First-principles data

Task: estimate the HSE06 hybrid DFT result for BiSbSeTe2 (R3m) (+1.5% biaxial strain in the (0001) plane, other dimensions held).
Answer: calculated E_g (direct) 0.207 eV

Task: estimate the GLLB-SC result for orthorhombic Ba2TiSnO6 (No. 38) (uniaxially strained by +2.4% along [100], zero transverse strain).
Answer: average electron effective mass 0.41 mₑ

Task: estimate the SevenNet-0 (machine-learned potential) result for Sc3In2N5 (I4/mmm) (+2.25% uniaxial strain along [001], other dimensions held).
Answer: energy difference ΔE with respect to the unstrained lattice 5.709 meV atom⁻¹ and applied uniaxial stress (σ > 0 for tension) 6.460 GPa

Q: What does DFT (PBE) give for cubic AuIn2 (No. 225)?
A: The DOS near E_F (about ±0.2 eV) is 0.347 states/eV per atom and the Fermi-surface average of v_F is 11.36 10⁵ m/s.

Task: estimate the DFT (PBE) result for a free-standing 2D crystal of SnZrTaSe6.
Answer: electron work function 5.48 eV

Q: What does B3LYP give for BP (F-43m) (on the lattice of BAs)?
A: The calculated bandgap energy is 2.90 eV.
As measured, unstrained BP (F-43m) has a band gap of 2.0 eV (298 K).

Task: estimate the DFT (PBE) result for Ni4Co4CN (P4/mmm).
Answer: magnetic moment per atom 0.80 μ_B/atom

Task: estimate the r2SCAN meta-GGA result for hexagonal Ba2Au2CS (No. 187).
Answer: formation enthalpy -0.32 eV atom⁻¹

Q: What does DFT (PBE) give for monoclinic Ag2Cu3InSn2 (No. 6)?
A: The V/N is 18.6 Å³ per atom.

Task: estimate the MACE-MPA-0 (machine-learned potential) result for orthorhombic LiH2AlCO5 (No. 74).
Answer: V/N 9.5 Å³ per atom

Task: estimate the MACE-MPA-0+D3(BJ) (machine-learned potential) result for GaAl2BN4 (P-6m2) (at 2 GPa) (remark: doubtful: it relaxed to a cell whose proportions differ from the given one's by over 8%).
Answer: V/N 10.5 Å³ per atom

Q: What does DFT (PBE) give for Al4PSb3 (Pmm2)?
A: The V/N is 27.6 Å³ per atom.

Q: What does DFT (PBE) give for orthorhombic ordered Na0.5Li0.5MnS2 (No. 25) (+1% isotropic strain within the (001) plane) (remark: not the ground state)?
A: The lattice constant a is 3.514 Å, the lattice constant b is 5.347 Å, the c lattice constant is 7.594 Å, the density is 3.119 g/cm^3, the average nearest-neighbor distance is 2.467 Å and the minimum first-shell coordination distance d_min of Na is 2.689 Å.

Q: What does SevenNet-l3i5 (machine-learned potential) give for CdHgZn2S4 (P3m1) (P3m1 order with 10% unlike pairs)?
A: The total energy minus that of the P3m1 configuration in which 20% of pairs are unlike is -1.104 meV atom⁻¹.

Q: What does PBE0@PBE give for cubic Ba2ZrPbO6 (No. 225) (-0.75% isotropic strain within the (111) plane)?
A: The calculated E_g (direct) is 4.812 eV.

Q: What does PBE+D3(BJ) give for hexagonal ordered W0.75Mo0.25S2 (No. 187) (-0.75% isotropic strain within the (0001) plane)?
A: The lowest optical-branch frequency at the BZ center (negative for an imaginary mode) is 20.82 cm⁻¹ and the one-third of the trace of the high-frequency dielectric tensor is 11.86.

Task: estimate the PET-OMat-S+D3(BJ) (machine-learned potential) result for HfZr2TiO8 (Pm) (-2.25% biaxial strain in the (100) plane).
Answer: V/N 10.9 Å³ per atom

Q: What does DFT-LDA give for δ-HfN?
A: The V/N is 11.2 Å³ per atom.
When HfN (Fm-3m) is measured, the volume is 11.53 Å³/atom (diffraction).

Task: estimate the DFT (PBEsol) result for spinel Y2CdSe4.
Answer: density 5.132 g/cm^3, average nearest-neighbor distance 2.699 Å, lattice constant a 11.62 Å and mean Cd-site bond distance (CN = 4) 2.645 Å
Experiment gives it a = 11.65 Å (spinel).

Task: estimate the PET-OMat-S (machine-learned potential) result for rhombohedral V2MnCoAs2 (No. 160) (-3% isotropic strain within the (11-20) plane) (remark: without LO-TO splitting).
Answer: top zone-centre optical mode 351 cm⁻¹

Task: estimate the DFT (PBEsol) result for orthorhombic VMo4 (No. 69).
Answer: DOS near E_F (about ±0.2 eV) 0.554 states/eV per atom

Q: What does r2SCAN meta-GGA give for a sheet of WMoS4 (+4% biaxial strain in its plane)?
A: The ionization energy is 5.77 eV.

Q: What does DFT (PBE) give for rhombohedral Ti2CN (No. 166) (+3% isotropic strain within the (0001) plane)?
A: The DOS near E_F (about ±0.2 eV) is 0.344 states/eV per atom, the Fermi-surface average of v_F is 5.641 10⁵ m/s, the energy difference ΔE with respect to the unstrained lattice is 29.39 meV atom⁻¹ and the average in-plane stress (tensile positive) is 15.70 GPa.

Task: estimate the DFT (PBEsol) result for orthorhombic Ag6Cl5I (No. 65).
Answer: V/N 21.5 Å³ per atom

Q: What does DFT-LDA give for cubic Hf4Ni7Ge6 (No. 229) (+4.5% isotropic strain within the (001) plane)?
A: The DOS near E_F (about ±0.4 eV) is 0.695 states/eV per atom.

Q: What does DFT (PBE) give for tetragonal ordered Si2.5Ge1.5C (No. 119) (+3% isotropic strain within the (001) plane)?
A: The DOS near E_F (about ±0.2 eV) is 0.085 states/eV per atom, the energy difference ΔE with respect to the unstrained lattice is 15.99 meV atom⁻¹ and the average in-plane stress (tensile positive) is 5.180 GPa.

Q: What does PW91 give for a free-standing 2D crystal of Ca2FeO3Cl (+1% in-plane biaxial strain)?
A: The electron work function is 4.69 eV.

Task: estimate the PET-OMat-S (machine-learned potential) result for Ti3W3C5 (Cm) (+0.8% biaxial strain in the (001) plane).
Answer: V/N 11.3 Å³ per atom

Task: estimate the r2SCAN meta-GGA result for Zn2SSe (P3m1).
Answer: V/N 21.2 Å³ per atom

Q: What does DFT (PBE) give for hexagonal BaTiS3 (No. 194) (ε_[1-100] = +1%, uniaxial)?
A: The lattice constant a is 6.853 Å, the c lattice constant is 5.840 Å, the density is 3.962 g/cm^3, the average nearest-neighbor distance is 2.627 Å, the minimum first-shell coordination distance d_min of S is 2.435 Å and the distance from sulfur to the furthest atom in its first coordination sphere is 2.440 Å.
As measured, unstrained BaTiS3 (BaNiO3 type, P63/mmc) has a = 6.73, c = 5.829 Å (hexagonal axes, may be orthorhombic).

Task: estimate the r2SCAN meta-GGA result for δ′-NbN (No. 194) (uniaxially strained by +1.6% along [1-100], zero transverse strain).
Answer: average nearest-neighbor distance 2.242 Å, minimum first-shell coordination distance d_min of Nb 2.242 Å and distance from niobium to the furthest atom in its first coordination sphere 2.248 Å

Task: estimate the DFT (PBEsol) result for Y2ScGaN4 (P2/m) (on the lattice of Y2ScInN4).
Answer: average nearest-neighbor distance 2.312 Å and mean Ga-site bond distance (CN = 6) 2.318 Å